DFT results

Crystal  Space group  System  observed  Functional  Result
VO<sub>2</sub>(R)  -  -2% (001) biaxial strain  unstrained VO2 (C4 (rutile type), P42/mnm): density = 4.65 g/cm³; unstrained VO2 (rutile, P42/mnm): a = 4.53, c = 2.869 Å (high-temperature tetragonal phase)  PBEsol  lattice constant a 4.449 Å; lattice constant c 2.851 Å; density 4.881 g/cm³; mean distance to the nearest neighbour 1.883 Å; shortest distance from O to its first shell of neighbours 1.883 Å; longest distance from O to its first shell of neighbours 1.904 Å
Zr3Ni3Sb4  I-43d  at 7.5 GPa  Zr3Ni3Sb4 (I-43d) at ambient pressure: a = 9.066 Å (Guinier powder X-ray diffraction)  r2SCAN  lattice constant a 8.937 Å; density 8.717 g/cm³; mean distance to the nearest neighbour 2.568 Å; shortest distance from Zr to its first shell of neighbours 2.736 Å; longest distance from Zr to its first shell of neighbours 3.100 Å; change in volume -5.056 %
Mn<sub>3</sub>FeP<sub>4</sub>O<sub>16</sub>  No. 6  -  -  PBE+U  lattice constant a 4.899 Å; lattice constant b 6.004 Å; lattice constant c 9.871 Å; β of the conventional cell 90.30 °
Mo<sub>2</sub>PtAg  No. 25  uniaxial strain ∥ [010]: -3.6%  -  LDA  lattice constant a 2.718 Å; lattice constant b 4.324 Å; lattice constant c 5.027 Å; density 13.91 g/cm³; mean distance to the nearest neighbour 2.657 Å; shortest distance from Ag to its first shell of neighbours 2.672 Å
In<sub>2</sub>SbBi  No. 160  +1.6% (0001) biaxial strain  -  PBEsol  lattice constant a 4.757 Å; lattice constant c 22.67 Å; density 6.284 g/cm³; mean distance to the nearest neighbour 2.863 Å; shortest distance from Bi to its first shell of neighbours 2.908 Å; longest distance from Bi to its first shell of neighbours 2.909 Å
GeSb2SeTe3  Imm2  at 3 GPa  -  r2SCAN  lattice constant a 5.852 Å; lattice constant b 5.955 Å; lattice constant c 11.75 Å; density 6.310 g/cm³; mean distance to the nearest neighbour 2.757 Å
In<sub>3</sub>Ga<sub>5</sub>Te<sub>3</sub>Se<sub>5</sub>  No. 156  +1.5% (0001) biaxial strain  -  PBE+D3(BJ)  lattice constant a 4.038 Å; lattice constant c 32.53 Å; density 5.315 g/cm³; mean distance to the nearest neighbour 2.601 Å; shortest distance from Se to its first shell of neighbours 2.556 Å; longest distance from Se to its first shell of neighbours 2.664 Å
CoFeNi<sub>2</sub>  No. 99  uniaxial strain ∥ [001]: +1%  -  PBE  lattice constant a 2.480 Å; lattice constant c 7.241 Å; density 8.657 g/cm³; mean distance to the nearest neighbour 2.476 Å; shortest distance from Ni to its first shell of neighbours 2.471 Å; longest distance from Ni to its first shell of neighbours 2.525 Å
LiI  No. 225  -  a = 6.01 Å (rock salt), density = 4.08 g/cm³ (theoretical density)  PBEsol  lattice constant a 5.901 Å; density 4.327 g/cm³; mean distance to the nearest neighbour 2.950 Å
ScAlIn2N4  P2/m  -1% biaxial strain in the (001) plane  -  PBE  lattice constant a 5.469 Å; lattice constant b 3.170 Å; lattice constant c 5.553 Å; density 6.528 g/cm³; mean distance to the nearest neighbour 2.193 Å; shortest distance from In to its first shell of neighbours 2.264 Å
Co<sub>2</sub>NiCu  No. 187  -  -  PBE  lattice constant a 2.498 Å; lattice constant c 8.271 Å; density 8.922 g/cm³; mean distance to the nearest neighbour 2.477 Å
SbCoS3  P4mm  at 7.5 GPa  -  PBEsol  lattice constant a 4.103 Å; lattice constant c 5.022 Å; density 5.438 g/cm³; mean distance to the nearest neighbour 2.231 Å; shortest distance from Sb to its first shell of neighbours 2.658 Å; longest distance from Sb to its first shell of neighbours 2.658 Å
TiNb<sub>2</sub>TaC<sub>4</sub>  No. 10  -  -  PBE  lattice constant a 5.440 Å; lattice constant b 3.143 Å; lattice constant c 5.451 Å; density 8.743 g/cm³; mean distance to the nearest neighbour 2.213 Å; β of the conventional cell 109.5 °
Pb<sub>2</sub>Si<sub>4</sub>C<sub>3</sub>Ge<sub>3</sub>  No. 156  -  -  rev-vdW-DF2  lattice constant a 3.419 Å; lattice constant c 21.35 Å; density 5.998 g/cm³; mean distance to the nearest neighbour 2.152 Å; shortest distance from Ge to its first shell of neighbours 2.296 Å; longest distance from Ge to its first shell of neighbours 2.800 Å
TiMoSi<sub>4</sub>  No. 38  +2% (001) biaxial strain  -  PBE  lattice constant a 3.635 Å; lattice constant b 3.555 Å; lattice constant c 13.39 Å; density 4.917 g/cm³; mean distance to the nearest neighbour 2.531 Å; shortest distance from Mo to its first shell of neighbours 2.627 Å
RuPt  P-6m2  at 4 GPa  -  r2SCAN  lattice constant a 2.747 Å; lattice constant c 4.374 Å; density 17.20 g/cm³; mean distance to the nearest neighbour 2.702 Å; shortest distance from Pt to its first shell of neighbours 2.702 Å; longest distance from Pt to its first shell of neighbours 2.747 Å
Rb<sub>3</sub>K<sub>3</sub>Ag<sub>2</sub>O<sub>2</sub>  No. 115  -  -  PBE  lattice constant a 5.544 Å; lattice constant c 11.06 Å; density 3.037 g/cm³; mean distance to the nearest neighbour 2.975 Å
Li<sub>4</sub>CaB<sub>2</sub>O<sub>6</sub>  No. 58  +1.5% (100) biaxial strain  Li4CaB2O6 (Pnnm): a = 8.095 Å (powder, diffraction, on the paper's own axes)  PBE  lattice constant a 8.039 Å; lattice constant b 9.458 Å; lattice constant c 3.558 Å; density 2.277 g/cm³; mean distance to the nearest neighbour 1.653 Å; shortest distance from Ca to its first shell of neighbours 2.358 Å
Cs<sub>4</sub>V<sub>2</sub>O<sub>5</sub>  No. 15  -  -  PBE+U  lattice constant a 7.661 Å; lattice constant b 18.50 Å; lattice constant c 7.772 Å; β of the conventional cell 104.4 °
Mn<sub>3</sub>Pt<sub>2</sub>Si  No. 122  -  -  PBE  lattice constant a 8.007 Å; lattice constant c 11.34 Å
V<sub>3</sub>BiSb  No. 166  -  -  PBE  lattice constant a 5.556 Å; lattice constant c 21.19 Å
ordered Hf<sub>0.5</sub>Zr<sub>0.5</sub>Cl<sub>4</sub>  No. 3  +1.5% (001) biaxial strain  -  r2SCAN+D3(BJ)  lattice constant a 6.287 Å; lattice constant b 7.444 Å; lattice constant c 6.284 Å; density 3.314 g/cm³; mean distance to the nearest neighbour 2.383 Å; shortest distance from Hf to its first shell of neighbours 2.302 Å
ZnSnO<sub>3</sub>  No. 12  -  -  PBE  lattice constant a 13.04 Å; lattice constant b 3.276 Å; lattice constant c 6.175 Å; density 6.026 g/cm³; mean distance to the nearest neighbour 1.988 Å; β of the conventional cell 104.2 °
GeBiSb<sub>3</sub>Te<sub>7</sub>  No. 156  -  -  rev-vdW-DF2  lattice constant a 4.325 Å; lattice constant c 23.73 Å; density 6.651 g/cm³; mean distance to the nearest neighbour 3.044 Å; shortest distance from Ge to its first shell of neighbours 3.007 Å; longest distance from Ge to its first shell of neighbours 3.010 Å
ThZn2  P6/mmm  -  a = 4.2, c = 4.17 Å (diffraction)  r2SCAN  lattice constant a 4.513 Å; lattice constant c 3.650 Å; density 9.356 g/cm³; mean distance to the nearest neighbour 2.798 Å; shortest distance from Th to its first shell of neighbours 3.181 Å; longest distance from Th to its first shell of neighbours 3.650 Å
AgCuAl<sub>2</sub>  No. 10  -  -  PBE  lattice constant a 4.628 Å; lattice constant b 2.899 Å; lattice constant c 4.926 Å; density 6.077 g/cm³; mean distance to the nearest neighbour 2.699 Å; β of the conventional cell 111.3 °
B20 PtAl  -  P = 2 GPa  PtAl (P213) at ambient pressure: density = 12.8 g/cm³ (X-ray); PtAl (cubic chiral B20 (FeSi type), P213) at ambient pressure: a = 4.864 Å (300 K, powder XRD)  r2SCAN  lattice constant a 4.862 Å; density 12.83 g/cm³; mean distance to the nearest neighbour 2.596 Å; shortest distance from Pt to its first shell of neighbours 2.596 Å; longest distance from Pt to its first shell of neighbours 2.617 Å; change in volume -0.944 %
Ir<sub>5</sub>Ni<sub>3</sub>Ge<sub>4</sub>  No. 25  P = 4 GPa  -  PBEsol  lattice constant a 3.964 Å; lattice constant b 5.289 Å; lattice constant c 7.564 Å; density 14.95 g/cm³; mean distance to the nearest neighbour 2.438 Å; shortest distance from Ni to its first shell of neighbours 2.305 Å
MnCo<sub>4</sub>In  No. 186  -  -  PBE  lattice constant a 4.799 Å; lattice constant c 7.806 Å
TiWN<sub>2</sub>  No. 166  P = 4 GPa  -  PBEsol  lattice constant a 2.969 Å; lattice constant c 14.97 Å; density 11.32 g/cm³; mean distance to the nearest neighbour 2.103 Å; shortest distance from Ti to its first shell of neighbours 2.086 Å; longest distance from Ti to its first shell of neighbours 2.086 Å
TaO<sub>2</sub>H  No. 131  P = 4.5 GPa  -  PBE  lattice constant a 3.827 Å; lattice constant c 7.719 Å; density 6.285 g/cm³; mean distance to the nearest neighbour 1.918 Å; mean distance from the H site to its 2 nearest neighbours 1.914 Å
ordered ZnS<sub>0.5</sub>Se<sub>0.5</sub>  No. 156  uniaxial strain ∥ [11-20]: +3%  -  r2SCAN  lattice constant a 3.898 Å; lattice constant c 25.45 Å; density 4.698 g/cm³; mean distance to the nearest neighbour 2.368 Å; shortest distance from Zn to its first shell of neighbours 2.329 Å; longest distance from Zn to its first shell of neighbours 2.459 Å